NaLi3GeO4 (I41/a): calculated and measured properties

Volume. Calculations give 10.72 Å³/atom with r²SCAN. In the lab it is 10.90 Å³/atom (293 K, diffraction).